DFT results

Formula, Space group, System, Theory, Result, experiment
TlAlO2, Pnma, -, r²SCAN, crystal density 7.14 g/cm³; energy relative to competing phases -10 meV/atom; atomization energy per atom 5.17 eV/atom, -
AgBiS2, R-3m, -, r2SCAN+D4, minimum energy spacing between the highest and second-highest valence bands near the band edge 0.61 eV; mh* along the lightest direction 0.31 m₀; hole effective mass in the heaviest direction 0.36 m₀; splitting between the top two valence bands at the VBM 0.70 eV; largest effective mass of either carrier type along any direction 2.52 m₀, -
Ca8Si19O40F12, "P1, triclinic", pH: 7, "a Pourbaix diagram (r2SCAN, with tabulated energies of ions and oxides)", "Pourbaix decomposition energy at pH 7 and 1.23 V 0.13 eV/atom; fraction of non-O, non-H atoms dissolved or released as gas at pH 7 and 1.23 V 100 %; volume of oxygen-bearing solid decomposition products relative to the original volume at 1.23 V and pH 7 0.0", -
Cs4PtH4, "I4/mmm, tetragonal", -, r2SCAN+rVV10, magnetic moment per atom 0.00 μB per atom, -
Pd6SiTe2, "P-62m, hexagonal", -, PBE, E_f -0.42 eV/atom, -
Cs11Lu5W12O49, "R3m, rhombohedral", -, r²SCAN, magnetic moment per atom 0.00 μB per atom, -
TiOF, "Pmmn, orthorhombic", -, rev-vdW-DF2, V/N 11.6 Å3/atom, -
tetragonal Zn2TiO4, -, window: 120 400, r²SCAN, Raman shift of the strongest line from 120 to 400 cm⁻¹ 360 cm^-1; Raman efficiency of the most intense line between 120 and 400 cm⁻¹ 201.3 10⁻⁹ per cm and steradian; total Raman scattering efficiency in the 120–400 cm⁻¹ range (excluding LO modes) 626.5 10⁻⁹ per cm and steradian; area of the dominant Raman band in the 120–400 cm⁻¹ window normalised to the whole-spectrum area 16 %; maximum zone-center phonon frequency without the nonanalytic correction 711 cm^-1, "Zn2TiO4 (alloy, Fd-3m): highest zone-centre phonon 721 cm⁻¹ (295 K, polarized Raman)"
CsAgBr2, "P4/nmm, tetragonal", -, r2SCAN+rVV10, V/N 34.6 Å3/atom, CsAgBr2 (Cmcm): volume 33.86 Å³/atom (diffraction)
Mo2Se, "P4/nmm, tetragonal", -, r2SCAN+rVV10, calculated VBM–CBM gap 0.00 eV, -
HgHfF6, "R-3, rhombohedral", -, "r2SCAN, of the electrons alone, at long wavelengths", optical refractive index 1.551; birefringence magnitude 0.041, -
YAgSn2, I4/mcm, -, r²SCAN, magnetic moment per atom 0.00 μB per atom, -
V2O5, "Pbcm, orthorhombic", -, "r2SCAN, of the electrons alone, at long wavelengths", optical refractive index 2.810; birefringence magnitude 0.538, V2O5 (Pmmn): refractive index 2.42
HfBeSi, "P63/mmc, hexagonal", element: Hf, "PBEsol, harmonic", one-dimensional root mean square displacement of hafnium atoms at 298 K (PBEsol) 0.055 Å, -
Mg2H2Te, "P-3m1, trigonal", -, HSE06, calculated Eg^dir 3.34 eV; crystal density 3.51 g/cm³; energy relative to competing phases 178 meV/atom, -
Li2SiP2, "P-4m2, tetragonal", -, r²SCAN, crystal density 2.18 g/cm³; atomization energy per atom 3.40 eV/atom; total density of states (TDOS) at EF 0.15 per eV per atom, -
orthorhombic antiperovskite Ca3PN, -, -, "r2SCAN+rVV10 with independent particles and HSE06's gap, at long wavelengths", zero-frequency birefringence at the independent-particle level 0.024; static refractive index in the independent-particle approximation 2.52, -
La(HCO2)3, "R3m, rhombohedral", -, r2SCAN+rVV10, V/N 10.5 Å3/atom, -
W2Re2Al11, "P-1, triclinic", -, "r2SCAN, from the Fermi surface", ⟨ħω_p⟩ 1.91 eV, -
BaHg2I2, "P-3m1, trigonal", -, r2SCAN+rVV10, magnetic moment per atom 0.00 μB per atom, -
Li2ScZrN3, R3m, -, HSE06, calculated Eg^dir 3.05 eV, -
KNbB2O6, "Cm, monoclinic", -, r²SCAN, optical dielectric constant 3.14, -
K3Sn2O3Br, "P-3m1, trigonal", -, r2SCAN+rVV10, V/N 23.6 Å3/atom, -
Tl4(OH)Cl3, "R3, rhombohedral", -, DD-r2SCANH with spin-orbit coupling, Eg^dir − Eg (DD-r2SCANH) 0.00 eV, -
UMoO6, "R3, rhombohedral", -, derived from perturbation theory for the dielectric response (r2SCAN), largest principal refractive index 2.82; maximum principal value of the molybdenum Born effective charge tensor 11.63 e, -
NdAgBi2, "P4/nmm, tetragonal", -, r2SCAN+rVV10, V/N 27.1 Å3/atom, -
double perovskite Ba2YSbO6, -, -, r²SCAN, E_f -2.95 eV/atom, -
LiBaSb, "P63/mmc, hexagonal", -, r2SCAN+rVV10, E_f -1.15 eV/atom, -
Ca2Ag2Be15, "R-3m, rhombohedral", -, r²SCAN, V/N 11.5 Å3/atom, -
Heusler LiNi2Ge, "Fm-3m, cubic", -, r²SCAN, magnetic moment per atom 0.00 μB per atom, -
Li2NiIn, "F-43m, cubic", -, r²SCAN, E_f -0.20 eV/atom, -
Na2MoO3(TeO3), "R3, rhombohedral", -, r²SCAN, magnetic moment per atom 0.00 μB per atom, -